Simulation summary

A sheet of BiTe2 [C2/m] (2 layers) was studied in r2SCAN+rVV10, where its hole mass (harmonic mean over directions) equals 0.188 m_e.

ordered RhAsTe₀.₅Se₀.₅ [P2₁, #4] was studied in PET-OMAD-S (machine-learned potential), where its shear modulus (Hill average) equals 69.71 GPa, its Young's modulus (Hill average) equals 177.6 GPa, its highest zone-centre vibration of the computed cell equals 265.7 cm⁻¹, its energy of mixing from RhAsTe and RhAsSe in the P213 structure equals 22.79 meV/atom, its Poisson's ratio (Hill average) equals 0.274 and its longitudinal speed of sound in a polycrystal equals 5.153 km/s.

the BaCo₂Ga₅ (010) surface [Immm, #71] (17.2 Å thin film) was studied in DFT-r2SCAN, where its surface energy equals 1.08 J/m2.

Within SevenNet-0 (machine-learned potential), SrLa₇ [Immm, #71] is found to have a formation energy of 0.05 eV/atom.

In the lab, Fe2Mo (P63/mmc) shows a = 4.73, c = 7.76 Å (powder). Fe₂Mo [P6₃/mmc, #194] was studied in DFT-PBEsol (remark: doubtful), where its lattice constant a equals 4.615 Å, its lattice constant c equals 7.633 Å, its density equals 9.796 g/cm³, its mean distance to the nearest neighbour equals 2.413 Å and its shortest distance between two atoms equals 2.251 Å.

Ta substituting for Ti in Mg2ZrTiO6 [P4mm] (1 in 4) was studied in DFT-r2SCAN, where its lattice constant a equals 3.837 Å, its lattice constant c equals 10.42 Å, its mean distance from the doped site to its nearest neighbour equals 1.781 Å and its change in volume per atom equals 1.400 %.

Within DFT-r2SCAN, TiSe₂O₆ [P2₁/c, #14] is found to have an onset of strong absorption (10 per μm) of 3.260 eV, a reflectance at 589 nm of 15.25 %, a refractive index at 589 nm of 2.281, an extinction coefficient at 589 nm of 0.000, a refractive index at 193 nm of 1.950 and an extinction coefficient at 193 nm of 1.175.

Within r2SCAN+SOC, neutral interstitial C (Cᵢ) in Mo₁₂PtSi₃ [Pmmm, #47] (cell size N_atoms = 32) is found to have a density of states within about 0.4 eV of the Fermi level of 0.486 states/eV per atom.